DFT results

orthorhombic SrPbO₃ (Pnma, orthorhombic); BEEF-vdW; enthalpy of formation -1.76 eV atom⁻¹ [experiment: formation enthalpy -949.4 kJ/mol (powder, 298.15 K, isoperibol solution calorimetry in 6M HCl)]